Computed values

IrNi₃Co₆Al₂ (P3m1, #156), in the IrNi₃Ag₆Al₂ lattice | HSE06 | magnetization M: 1.24 Bohr magnetons per atom
MnCo2InN (P4/mmm), -0.8% uniaxial strain along [001] | r²SCAN | magnetization M: 1.05 Bohr magnetons per atom
Sr2MnTaO6 (Fm-3m) | PBEsol | magnetization M: 0.20 Bohr magnetons per atom
TiMnTe4 (P-3m1), +3% biaxial strain in the (0001) plane, other dimensions held | rev-vdW-DF2 | magnetization M: 0.46 Bohr magnetons per atom
MnAu₃Mg (P2₁/m, #11), in the MnAu₃Al lattice | r²SCAN | magnetization M: 0.85 Bohr magnetons per atom
D019 Co₃Mo (P6₃/mmc, #194) | TPSS | magnetization M: 0.25 Bohr magnetons per atom
VAu₅As (P4/mmm, #123), in the VPd₅As lattice | r²SCAN | magnetization M: 0.42 Bohr magnetons per atom
Co₅Al (P4/mmm, #123) | PBEsol+SOC | magnetization M: 1.21 Bohr magnetons per atom
B2 CoFe (Pm-3m), +4.5% biaxial strain in the (110) plane, other dimensions held | PBEsol | magnetization M: 2.28 Bohr magnetons per atom; vs experimental value: unstrained CoFe (Pm-3m): saturation moment per atom = 2.5 μB (0 K)
Ba₃NbFe₂S₉ (P-3m1, #164), under 0.5 GPa | r²SCAN | magnetization M: 0.58 Bohr magnetons per atom
Rh₅PtNi₄ (P3m1, #156), uniaxially strained by -1.2% along [0001] | HSE06 (remark: doubtful: the cells may be in different spin or electronic states, so their differences needn't come from the stated change) | magnetization M: 0.84 Bohr magnetons per atom
GdCdAsO (P4/nmm, #129), in the GdZnAsO lattice | PBEsol | magnetization M: 1.75 Bohr magnetons per atom
CrFe₅Al₂ (I4/mmm, #139), uniaxial [001] strain of +2.4%, laterally clamped | MS1 | magnetization M: 0.55 Bohr magnetons per atom
SrPdFeP₂ (F222, #22), in the SrPdFeAs₂ lattice | PBEsol | magnetization M: 0.00 Bohr magnetons per atom
TaMoCo₄Al₂ (P4/mmm, #123) | r²SCAN+SOC | magnetization M: 0.62 Bohr magnetons per atom
AgMnInTe₃ (Cm, #8), spin spiral with a rotation angle of 120° | r²SCAN | magnetization M: 0.00 Bohr magnetons per atom
Ba₂NbMoO₆ (Fm-3m, #225), under 10 GPa | PBEsol (remark: not the ground state; doubtful: a reported test of magnetic order or of stability may not show what is said of it) | magnetization M: 0.02 Bohr magnetons per atom
Y₂Fe₂O₅ (P4₂/m, #84) | HSE06 | magnetization M: 0.44 Bohr magnetons per atom
ErZrCo2 (Fm-3m) | r²SCAN | magnetization M: 1.06 Bohr magnetons per atom
MoCo5 (Cmmm) | r²SCAN | magnetization M: 1.10 Bohr magnetons per atom
VPtSe₂Te₂, isolated sheet | PBEsol | magnetization M: 0.14 Bohr magnetons per atom
IrMn (P4/mmm, #123), [110]–[001] shear strain: +3.6% | WC | magnetization M: 0.00 Bohr magnetons per atom
Ag₂NiPbO₄ (P2/m, #10) | PBEsol (remark: not the ground state) | magnetization M: 0.24 Bohr magnetons per atom
AgCo₄ (I4/m, #87), +1.5% (001) biaxial strain | LDA | magnetization M: 1.29 Bohr magnetons per atom
HfFe₂ (Fd-3m, #227) | HSE06 | magnetization M: 1.31 Bohr magnetons per atom; vs experimental value: saturation moment per atom = 1.12 μB (4.2 K, saturation magnetization)
Li₂NiO₂ (P-3m1, #164), parallel spin configuration | HSE06 | magnetization M: 0.40 Bohr magnetons per atom
TaCo₄Cu (F-43m, #216), +1.5% (001) biaxial strain | r²SCAN (remark: doubtful) | magnetization M: 0.88 Bohr magnetons per atom
La₂Co₂NiPt (Pmma, #51), Pmma ordered phase, 100% dissimilar pairs | r²SCAN | magnetization M: 0.50 Bohr magnetons per atom
VInO₃ (P6₃/mmc, #194) | PBEsol+SOC | magnetization M: 0.40 Bohr magnetons per atom
FeB (Cmcm), +1.5% uniaxial strain along [010] | PBEsol | magnetization M: 0.59 Bohr magnetons per atom; vs experimental value: unstrained FeB (Pnma): saturation moment per atom = 0.56 μB (extrapolated to 0 K)
CmSe₂ (Fm-3m, #225) | PBEsol+U+SOC | magnetization M: 2.08 Bohr magnetons per atom
Fe₇Au₉ (I4/mmm, #139), in the Fe₇Pd₉ lattice | HSE06 | magnetization M: 0.21 Bohr magnetons per atom